DFT results

crystal & symmetry & case & expt. & theory & remark & result \\
\hline
LaCu$_{4}$Pd & No. 216 & - & - & PET-MAD-S 1.6 (machine-learned potential) & - & volume per atom 15.3 Å³/atom \\
NiB & No. 62 & - & - & PET-OMAD-S (machine-learned potential) & - & K$_{0}$ 271 GPa \\
NbWB$_{2}$ & No. 38 & - & - & DFT (PBEsol) & - & ΔH$_{f}$ -0.66 eV atom⁻¹ \\
Na$_{2}$CdSiSe$_{2}$Te$_{2}$ & No. 5 & - & - & SevenNet-0+D3(BJ) (machine-learned potential) & - & K$_{0}$ 24 GPa \\
hexagonal diamond Si & No. 194 & strained +1.5% in shear between [1$\bar{1}$00] and [0001] & - & DFT-LDA & - & ΔE vs. the undeformed cell 0.666 meV per atom; τ$_{shear}$ 0.718 GPa \\
InAuAs$_{2}$ & No. 10 & - & - & HSE06 hybrid DFT & - & calculated E$_{g}$ 0.00 eV \\
ordered CdBeS$_{0.5}$Te$_{1.5}$ & No. 156 & - & - & DFT (PBEsol) & - & harmonic average of the effective mass of holes over crystal directions 0.257 m₀ \\
ordered Zn$_{0.5}$Cd$_{0.25}$Hg$_{0.25}$S$_{0.75}$Se$_{0.25}$ & No. 6 & -2.4% biaxial strain parallel to (001) & - & evGW0@r2SCAN & - & calculated minimum direct energy gap 1.625 eV \\
RuGe$_{2}$ & No. 12 & - & - & HSE03 & - & wavenumber of the lowest-lying optical phonon at the Brillouin zone centre (negative if imaginary) 125.9 1/cm \\
ordered AlP$_{0.8}$As$_{0.2}$ & No. 119 & uniaxial strain ε = -3.6% along [100] & - & DFT (PBEsol) & - & volume per atom 20.6 Å³/atom \\
TiAgAl6 & P4/mmm & on the lattice of TiCuAl6 & - & rSCAN & - & density of states within about 0.2 eV of the Fermi energy 0.524 states/eV per atom \\
MgPbHg2S4 & I-42m & - & - & r2SCAN meta-GGA & - & harmonic average of the effective mass of holes over crystal directions 0.789 m₀ \\
ordered PbHgSe$_{1.5}$Te$_{0.5}$ & No. 156 & - & - & r2SCAN meta-GGA & without LO-TO splitting & highest-frequency Γ mode without LO–TO splitting 151 1/cm \\
NbW$_{2}$Au$_{3}$ & No. 123 & - & - & PBEsol+SOC & - & density of states within about 0.2 eV of the Fermi energy 0.826 states/eV per atom \\
VRuBi & No. 216 & - & - & M08-HX & - & calculated minimum direct energy gap 3.973 eV \\
FrIBrCl & No. 160 & - & - & DFT (PBEsol) & - & relative permittivity ε$_{r}$ (electronic contribution, averaged over directions) 3.806; long-wavelength refractive index n$_{∞}$ averaged over polarisation directions 1.951; birefringence (n$_{e}$ − n$_{o}$) 0.538 \\
ZnGeSe$_{2}$ & No. 156 & - & - & PBEsol on HSE06 bands with spin–orbit coupling & - & isotropically averaged electron mobility μ$_{e}$ at 300 K 113.7 cm²/(V s); 300 K electron mobility parallel to the basal plane 161.9 cm²/(V s); c-axis electron mobility μ$_{n}$ (300 K) 17.25 cm²/(V s); direction-averaged hole drift mobility at 300 K 38.42 cm²/(V s); mobility of holes parallel to the basal plane at T = 300 K 38.77 cm²/(V s); μ$_{h}$ along c at 300 K 37.72 cm²/(V s) \\
Hf$_{2}$Ti$_{2}$CN$_{3}$ & No. 156 & - & - & DFT (PBEsol) & - & electrical resistivity at 300 K 25.9 uOhm cm \\
KTlCu$_{2}$BrCl$_{3}$ & No. 1 & - & - & DFT (PBEsol) & - & K$_{0}$ 13 GPa \\
chalcopyrite AgAlSe2 & I-42d & +2% uniaxial strain along [001] & unstrained AgAlSe2 (I-42d): volume 23.83 Å³/atom (diffraction) & PET-OMat-S (machine-learned potential) & - & volume per atom 25.4 Å³/atom \\
TiAu$_{2}$ & No. 139 & +1.2% biaxial strain parallel to (100) & - & r2SCAN meta-GGA & without LO-TO splitting & highest-frequency Γ mode without LO–TO splitting 213 1/cm \\
Ag$_{2}$CaSnCl$_{6}$ & No. 146 & - & - & PBE0 & - & volume per atom 27.2 Å³/atom \\
CdGa$_{4}$P$_{4}$Te & No. 160 & - & - & DFT-LDA & doubtful: it includes the strain energy of another functional's geometry & ΔH$_{f}$ -0.30 eV atom⁻¹ \\
Bi$_{2}$S$_{2}$Te & No. 12 & uniaxial strain ε = +1.5% along [100] & - & r2SCAN+D3(BJ) & - & wavenumber of the lowest-lying optical phonon at the Brillouin zone centre (negative if imaginary) 43.77 1/cm \\